Calculated properties

## CaTiSeO6 (space group No. 163)
PBEsol results
E_form: -2.15 eV/atom

## cesium tetrachloromanganate(II) (space group No. 139)
HISS results
remark: not the ground state
direction-averaged hole mass mh (harmonic mean): 0.625 m₀
shear modulus (VRH average): 9.11 GPa
E_Hill: 23.73 GPa
elastic stiffness constant C11: 37.82 GPa
elastic stiffness constant C12: 10.77 GPa
elastic stiffness constant C13: 11.76 GPa

## C6H8O5 (space group No. 13)
r2SCAN+D3(BJ) results
calculated band gap Eg: 3.14 eV

## Hg2Zn5Te7 (space group No. 119)
r2SCAN results
remark: without LO-TO splitting
highest-frequency Γ mode without LO–TO splitting: 193 cm^-1

## TaNb2WC4 (space group No. 160)
r2SCAN results
E_form: -0.48 eV/atom

## Co8PtIr (space group P3m1)
SevenNet-0 (machine-learned potential) results
elastic stiffness constant C44: 53.40 GPa
Poisson's ratio (Voigt–Reuss–Hill average): 0.359
longitudinal wave velocity of the polycrystalline aggregate: 5.162 km/s
transverse sound velocity vt of the polycrystalline aggregate: 2.419 km/s
Debye temperature from elastic wave velocities: 354.4 K

## MgSc4Al5 (space group No. 123), ε_biax = +1.5% in the (001) plane
mBEEF results
mean density of states in a window of roughly ±0.2 eV centred on EF: 0.482 states/eV per atom

## CsCd4Bi3 (space group P4/mmm)
PBEsol results
remark: doubtful
mean density of states in a window of roughly ±0.2 eV centred on EF: 0.202 states/eV per atom

## TaS2 (space group P-6m2)
r2SCAN+D3(BJ) results
E_form: -1.26 eV/atom
experiment: TaS2 (P63/mmc): formation enthalpy -354 kJ/mol (powder, Kubaschewski's thermochemical tables)

## BeZn3Te3S (space group No. 160)
HSE06 results
calculated band gap Eg: 2.14 eV

## Ni3Cu2Ga (space group No. 65)
MS0 results
mean density of states in a window of roughly ±0.2 eV centred on EF: 0.577 states/eV per atom

## WTiSi2 (space group No. 31), ε_biax = -2.4% in the (010) plane
LDA results
mean atomic volume: 13.7 Å³ per atom

## Sc2Fe17 (space group R-3m), on the lattice of Y2Fe17
HSE06 results
total magnetic moment per atom: 2.33 μB/atom

## TiTeSe2 (space group No. 6), +2.4% strain applied along the [100] axis
HSE06+D3(BJ) results
remark: doubtful: the average over energy may be far from the value at the Fermi level itself, and can even change the other way
mean density of states in a window of roughly ±0.2 eV centred on EF: 0.101 states/eV per atom

## Hf3NbO8 (space group No. 115)
SCAN results
mean density of states in a window of roughly ±0.4 eV centred on EF: 0.293 states/eV per atom

## MgZr2Pt9 (space group No. 123), ε_biax = -1% in the (110) plane
r2SCAN results
a-axis length: 3.999 Å
unit-cell parameter c: 11.79 Å
ρ: 17.28 g/cm³
mean nearest-neighbour (NN) spacing: 2.786 Å
minimum first-shell distance around Zr: 2.778 Å
largest Zr–ligand distance in the first coordination shell: 2.856 Å

## Rb3K2LiAs2 (space group No. 166)
PBEsol results
E_form: -0.36 eV/atom

## hexagonal Fe3Ge
LDA+SOC results
total magnetic moment per atom: 1.43 μB/atom
experiment: saturation moment per atom 1.43 μB (Ni3Sn type)

## Cd2Pb3S3Se2 (space group Imm2), on the lattice of Cd2Hg3S3Se2
r2SCAN results
calculated band gap Eg: 0.65 eV

## LaNiO2 (space group P4/mmm)
r2SCAN results
remark: doubtful
total magnetic moment per atom: 0.24 μB/atom

## Cu3Ga2Sb (space group No. 123)
AM05 results
mean atomic volume: 15.3 Å³ per atom

## ZnAl2B6 (space group P6/mmm), on the lattice of MgAl2B6
SCAN results
mean density of states in a window of roughly ±0.2 eV centred on EF: 0.098 states/eV per atom

## Ge6S3Se2Te (space group No. 8), +2.4% biaxial (001) strain at constant perpendicular cell length
HSE06 results
calculated band gap Eg: 0.56 eV

## SnSe3 (space group No. 129)
LDA results
remark: doubtful
mean density of states in a window of roughly ±0.2 eV centred on EF: 0.378 states/eV per atom